{"compound": "oxygen (O)", "space_group": "P4₁2₁2, #92", "method": "LC-ωPBE", "largest local spin magnetic moment μ_spin [μ_B]": 0.823}
{"compound": "YV₂O₆", "space_group": "P3̄1m, #162", "method": "r2SCAN meta-GGA", "volume [A^3/atom]": 11.5}
{"compound": "MnAl₄", "space_group": "I4/m, #87", "method": "DFT (PBEsol)", "volume [A^3/atom]": 14.1}
{"compound": "gold monoselenide (AuSe)", "space_group": "C2/c, #15", "method": "LAK", "mean density of states in a window of roughly ±0.4 eV centred on EF [states/eV per atom]": 0.261}
{"compound": "RbLiTiF6", "space_group": "P312", "method": "DFT (PBEsol)", "remark": "doubtful", "mh* (harmonic average over directions) [m_e]": 6.099}
{"compound": "C₆H₂₂Br₄N₂Sn", "space_group": "P1̄, #2", "method": "RS-DDH", "calculated band-gap energy [eV]": 6.58}
{"compound": "C₁₀H₈N₂S₂", "space_group": "P2₁/c, #14", "system": "external pressure of 4.5 GPa", "lab value": "C10H8N2S2 (P21/c) at ambient pressure: volume 10.94 Å³/atom (153 K, diffraction)", "method": "r2SCAN+rVV10", "volume [A^3/atom]": 8.7}
{"compound": "magnesium hexafluorotitanate (MgTiF₆)", "space_group": "P3̄1c, #163", "system": "uniaxially strained by +1.5% along [0001]", "method": "r2SCAN meta-GGA", "strain energy per atom [meV per atom]": 0.699, "σ_uniaxial (tensile > 0) [GPa]": 1.554}
{"compound": "CsAlS2", "space_group": "C2/c", "method": "DFT (PBEsol)", "isotropic aggregate VS [km/s]": 1.662, "Debye temperature ΘD from the average sound velocity [K]": 177.4}
{"compound": "P2S3O2", "space_group": "C2/c", "method": "DFT-LDA", "remark": "doubtful: it includes the strain energy of another functional's geometry", "formation energy from the elements [eV per atom]": -0.37}
{"compound": "V2W2Mo3", "space_group": "C2/m", "method": "PET-OMAD-S (machine-learned potential)", "lowest ω_opt(Γ) (< 0 if imaginary) [cm-1]": 148.5}
{"compound": "bcc metallic lithium", "lab value": "bulk modulus 12.1 GPa", "method": "DFT (PBEsol)", "bulk elastic modulus [GPa]": 13}
{"compound": "TeSe₃O₈", "space_group": "Pm, #6", "system": "uniaxially strained by +1% along [010]", "method": "r2SCAN+D3(BJ)", "median ħω of optical transitions [eV]": 7.056, "strain energy per atom [meV per atom]": 0.463, "σ_uniaxial (tensile > 0) [GPa]": 1.312}
{"compound": "SrCoPdO6", "space_group": "P-31m", "system": "-2% uniaxial strain along [0001]", "method": "r2SCAN meta-GGA", "largest local spin magnetic moment μ_spin [μ_B]": 1.155, "σ_uniaxial (tensile > 0) [GPa]": -1.639}
{"compound": "Mo₃P₂", "space_group": "P4/mbm, #127", "method": "r2SCAN meta-GGA", "formation energy from the elements [eV per atom]": -0.26}
{"compound": "ZrFePb2O6", "space_group": "Fm-3m", "system": "on the lattice of TiFePb2O6", "method": "r2SCAN meta-GGA", "⟨dNN⟩ [Å]": 2.055, "mean bond length between the Zr site and its 6 nearest neighbours [Å]": 2.054}